DFT results

- GaAlO₃ (space group Cm): PBE+D2 calculated E_gap 3.3 eV; vs measured: GaAlO3 (alloy, R-3c): band gap = 6.45 eV (film, XPS energy-loss onset)
- BaCl2 (space group Pnma), -3.6% biaxial strain in the (001) plane: HSE06@PBE calculated E_gap 6.0 eV
- HfSiO4 (space group P-4m2), at 20 GPa: LDA+U calculated E_gap 2.3 eV; vs measured: HfSiO4 (amorphous) at ambient pressure: band gap = 6.0 eV
- WMoS3Te (space group P3m1), +1.5% shear strain between [1-100] and [0001]: PBE0@PBE calculated E_gap 1.6 eV